Computed values

In$_2$ZrF$_6$ in No. 12 (+2% uniaxial strain along [100], other dimensions held) was studied in r2SCAN, where its mean nearest-neighbour distance equals 2.127 Å, its d$_{min}$(In–first shell) equals 2.510 Å and its distance from In to its farthest first-shell neighbor equals 2.582 Å.
Measurements on BaMgBiF (P4/nmm) find a = 4.636, c = 9.86 Å (LaOAgS-type (1111) tetragonal, 293 K, powder XRD). Within r2SCAN, BaMgBiF in No. 129 is found to have a lattice parameter along the a axis of 4.667 Å, a lattice constant c of 9.898 Å, a D$_{calc}$ of 6.003 g/cm^3, a mean nearest-neighbour distance of 2.818 Å, a d$_{min}$(F–first shell) of 2.688 Å and a distance from F to its farthest first-shell neighbor of 2.688 Å.
Within HSE06, PtAuGa in No. 194 (on the lattice of PtNiGa) is found to have a calculated energy gap of 0.00 eV.
Within r2SCAN, HfZrRu2Sb2 in P-4m2 (+1.2% uniaxial strain along [110]) is found to have an average DOS within approximately ±0.2 eV of the Fermi level of 1.251 states/eV per atom, a strain energy E$_s$ of 1.476 meV/atom and a σ$_{uniaxial}$ (tensile > 0) of 1.832 GPa.
Within r2SCAN, Sc$_2$BAlN$_4$ in No. 156 is found to have a calculated energy gap of 2.84 eV.
Experiment gives Al2Si2O7 (metakaolinite) a formation enthalpy of -3341 kJ/mol (298 K). Within vdW-DF-cx, Al$_2$Si$_2$O$_7$ in No. 12 is found to have an E$_f$ of -3.00 eV/atom.
ZnIn$_3$PTe$_2$Se$_2$ in No. 1 was studied in r2SCAN, where its volume per atom equals 29.8 Å³/atom.
Within evGW@r2SCAN, HfSSe in No. 156 (-3% biaxial strain in the (0001) plane) is found to have a calculated energy gap of 1.34 eV.